DFT results

We ran r2SCAN on rhombohedral AsBeLi [R-3m, no. 166] and found that its V/N is 14.8 Å³ per atom. In experiments on AsBeLi (P4/nmm), the volume is 14.57 Å³/atom (diffraction).
We ran r²SCANh on chalcopyrite BeSiN2 [I-42d] and found that its V/N is 8.3 Å³ per atom. As measured, BeSiN2 (Pna21) has a volume of 8.36 Å³/atom (diffraction).
We ran r2SCAN on β-cristobalite O2Si [Fd-3m, no. 227] and found that its V/N is 16.9 Å³ per atom. Measurements on it find a volume of 15.04 Å³/atom (diffraction).
When tetragonal Li2MnNaP2 [I-42d, no. 122] is calculated with r2SCAN, the V/N is 18.2 Å³ per atom.
When NaMn2O4 [R-3m] is calculated with r2SCAN, the V/N is 10.9 Å³ per atom.
We ran r2SCAN on orthorhombic AlF5Hg [Immm, no. 71] and found that its V/N is 13.7 Å³ per atom.
We ran r2SCAN on LiMnCr2O6 [R3] and found that its V/N is 9.2 Å³ per atom.
When ThOsIrBeSi [P21/m] (no spin) is calculated with r2SCAN, the V/N is 16.4 Å³ per atom.
When trigonal Br4Cl3Cr3Te [P3m1, no. 156] is calculated with r²SCAN+rVV10, the V/N is 25.4 Å³ per atom.
We ran r2SCAN on trigonal Eu2LaP2 [P-3m1, no. 164] and found that its V/N is 31.7 Å³ per atom.
When hexagonal As2CaIn2 [P6_3/mmc, no. 194] is calculated with r2SCAN, the V/N is 26.8 Å³ per atom.
When elpasolite Cs2LiYCl6 [Fm-3m] is calculated with PBE, the V/N is 29.9 Å³ per atom. Measurements on it find a volume of 28.82 Å³/atom (diffraction).
We ran r²SCAN+U on LiMnPO4 [Cmcm] and found that its V/N is 10.4 Å³ per atom. When LiMnPO4 (Pnma) is measured, the volume is 10.81 Å³/atom (diffraction).
When monoclinic As2SSe [Pc, no. 7] is calculated with rev-vdW-DF2, the V/N is 25.7 Å³ per atom.
When Co8H3 [Pbam] is calculated with r2SCAN, the V/N is 8.3 Å³ per atom.
When LaIrSi [P4/nmm] is calculated with r²SCAN+rVV10, the V/N is 21.5 Å³ per atom. In the lab, LaIrSi (P213) shows a volume of 21.47 Å³/atom (diffraction).